Calculated properties

According to LDA, hexagonal close-packed nickel has a density of electronic states g(E) within roughly 0.2 eV on either side of the Fermi level of 1.922 states/eV per atom, a Fermi-surface average of vF of 2.046 10⁵ m/s, a spin polarization near the Fermi level of -83.32 %, a maximum site-projected spin moment of 0.623 μB and a total energy with respect to the face-centered cubic phase of 27.46 meV/atom. Experimentally, Ni (Fm-3m) has an ordered moment of 0.62 μB (for Ni, neutron scattering).